Simulation summary

At the PBE level, Mo₇WN₈ in P2/m, No. 10 (+0.5% isotropic strain within the (100) plane) shows an a-axis length of 4.938 Å, a unit cell dimension b of 2.871 Å, a c-axis length of 11.47 Å, a theoretical density of 9.881 g cm⁻³, a mean nearest-neighbor separation of 2.179 Å and a distance from molybdenum to the closest atom in its first coordination shell of 2.175 Å.

According to PET-MAD-S 1.6 (machine-learned potential), Ca₃CTe in Pm3̄m, No. 221 has an isotropic aggregate VP of 5.593 km s⁻¹, an isotropic aggregate VS of 3.470 km s⁻¹ and a ΘD (elastic) of 390.1 K.

At the MACE-MPA-0 (machine-learned potential) level, MgAs2O6 in P-421m shows a Voigt–Reuss–Hill shear modulus of 81.69 GPa, a Young's modulus E in the Hill approximation of 205.5 GPa, an energy per atom referenced to the P42/mnm atomic arrangement of 64.09 meV per atom, a Hill-averaged Poisson ratio of 0.258, an isotropic aggregate VP of 7.191 km s⁻¹ and an isotropic aggregate VS of 4.109 km s⁻¹.

According to PBE, Ni₂Zr₃PdSi₃ in P3m1, No. 156 has a mean atomic volume of 17.7 Å3/atom.

At the rev-vdW-DF2 level, PbWS2Se2 in P2/m (+0.8% uniaxial strain along [001]) (remark: doubtful) shows a mean density of states in a window of roughly ±0.2 eV centred on EF of 0.347 states/eV per atom.

According to PBEsol, Al₂LuLaO₆ in Pm, No. 6 has a formation energy of -3.15 eV atom⁻¹.

According to PBEsol, TiZrBa₂O₆ in P4/mmm, No. 123 (-3% uniaxial strain parallel to [110]) has an a-axis length of 5.686 Å, a c-axis length of 4.131 Å, a theoretical density of 6.343 g cm⁻³, a mean nearest-neighbor separation of 2.154 Å, a distance from titanium to the closest atom in its first coordination shell of 1.902 Å and a longest Ti–X distance (X = first-shell neighbor) of 2.066 Å.

According to PET-OMat-S (machine-learned potential), Co₂Mn in P3̄m1, No. 164 (+1% uniaxial strain parallel to [11̄00]) has a mean atomic volume of 10.3 Å3/atom.

According to r²SCAN, SnPd₄N₄ in P4̄3m, No. 215 (remark: doubtful: it includes the strain energy of another functional's geometry) has a formation energy of 1.05 eV atom⁻¹.

According to SevenNet-0 (machine-learned potential), ZrHfCo₄Si₄ in C2/m, No. 12 has a wavenumber of the lowest-lying optical phonon at the Brillouin zone centre (negative if imaginary) of 77.12 cm^-1.

According to HSE06, a sheet of CdTiCl6 has an electron affinity of 5.36 eV.

According to GLLB-SC, BaSb2O6 in P-31m (-3.6% biaxial strain in the (11-20) plane) has a computed electronic band gap of 5.58 eV.

At the PBE level, Mo₂TaSc in P2/m, No. 10 (remark: without LO-TO splitting) shows a highest phonon wavenumber at q = 0 (without LO–TO splitting) of 265 cm^-1.

According to PBE+U, a sheet of MgZnAsCl (+1% biaxial strain in its plane) (remark: doubtful) has an ionisation energy of 4.94 eV.

According to PBEsol, In₃Mg₅ in P3m1, No. 156 (cell parameters taken from Cd₅In₃) has a mean density of states in a window of roughly ±0.2 eV centred on EF of 0.435 states/eV per atom.

According to PBE, NiPt₂Co in Cm, No. 8 (-0.5% uniaxial strain parallel to [100]) has a net magnetic moment μ of 0.81 μB per atom.

According to PET-MAD-S 1.6+D3(BJ) (machine-learned potential), GaInSe₂ in R3m, No. 160 has a Voigt–Reuss–Hill shear modulus of 17.92 GPa, a Young's modulus E in the Hill approximation of 45.07 GPa, an elastic constant C11 of 81.61 GPa, an elastic constant C12 of 23.61 GPa, an elastic constant C13 of 12.68 GPa and an elastic constant C33 of 39.02 GPa.

At the PBEsol level, Fe₂TeSe in R3̄m, No. 166 (remark: doubtful) shows a mean atomic volume of 15.7 Å3/atom.

According to PBEsol, VHfCu₂O₄ in P4/mmm, No. 123 (P = 4 GPa) has an a-axis length of 4.298 Å, a c-axis length of 4.259 Å, a theoretical density of 8.875 g cm⁻³, a mean nearest-neighbor separation of 2.130 Å, a distance from vanadium to the closest atom in its first coordination shell of 2.130 Å and a longest V–X distance (X = first-shell neighbor) of 2.149 Å.

Experiment gives Nb2O5 (C2/c) a volume of 11.91 Å³/atom (diffraction). At the PBEsol level, Nb2O5 in P2/m shows a mean atomic volume of 13.7 Å3/atom.

At the Stillinger-Weber (force field) level, ZnHgSTe in R3m, No. 160 shows a bulk modulus B0 of 76 GPa.

In the lab, LiH (Fm-3m) shows a = 4.085 Å (rock salt, X-ray diffraction) and a density of 0.78 g/cm³ (relative density). According to PBE, LiH (lithium hydride) in Fm3̄m, No. 225 has an a-axis length of 4.002 Å, a theoretical density of 0.824 g cm⁻³, a mean nearest-neighbor separation of 2.001 Å, a distance from hydrogen to the closest atom in its first coordination shell of 2.001 Å and a longest H–X distance (X = first-shell neighbor) of 2.001 Å.

Experiment gives unstrained NiFe (alloy, Fm-3m) a saturation moment per atom of 1.64 μB (magnetic induction). According to PBE, L10 NiFe in P4/mmm (+1% uniaxial strain along [100], other dimensions held) has a net magnetic moment μ of 1.64 μB per atom.

According to PBEsol, CuNiCo in Cm, No. 8 has a mean density of states in a window of roughly ±0.2 eV centred on EF of 1.095 states/eV per atom, a near-EF spin polarization of -68.79 % and a maximum site-projected spin moment of 1.614 μB.

At the PBEsol level, Ga3AlP4 in Amm2 (-1.5% biaxial strain in the (001) plane) shows a longest Al–X distance (X = first-shell neighbor) of 2.349 Å and an out-of-plane strain normal to (001) of 1.383 %.

According to AM05, Cr₃Ge in Pm3̄n, No. 223 has a mean density of states in a window of roughly ±0.2 eV centred on EF of 0.740 states/eV per atom.

Experimentally, unstrained HgS (P3121) has a band gap of 2.0 eV (red form). According to GW (G0W0 from PBE), α-mercury(II) sulfide (-3% isotropic strain within the (0001) plane) has a computed smallest valence-to-conduction band gap at the same k-point of 1.698 eV.

According to SCAN, NbSi₂C₃ in P3m1, No. 156 (cell parameters taken from TiSi₂C₃) (remark: doubtful: the average over energy may be far from the value at the Fermi level itself, and can even change the other way) has a mean density of states in a window of roughly ±0.4 eV centred on EF of 0.246 states/eV per atom.

According to r²SCAN, TaPtAl2 in I4/mmm (remark: doubtful: it includes the strain energy of another functional's geometry) has a formation energy of -0.32 eV atom⁻¹.

Experimentally, unstrained C (Fd-3m) has a volume of 5.67 Å³/atom (323 K, diffraction). According to rev-vdW-DF2, C (carbon) in R3̄m, No. 166 (-3% isotropic strain within the (0001) plane) has a mean atomic volume of 8.4 Å3/atom.

According to LDA, Ge₂Si in I4̄m2, No. 119 (under biaxial strain of +2% in the (110) plane, other dimensions fixed) has a harmonic average of the effective mass of holes over crystal directions of 0.073 mₑ, a strain-induced change in total energy of 9.627 meV per atom and an average in-plane stress (tensile positive) of 3.425 GPa.

According to PBEsol, inverse perovskite InSc₃N (remark: doubtful: it includes the strain energy of another functional's geometry) has a formation energy of -1.33 eV atom⁻¹.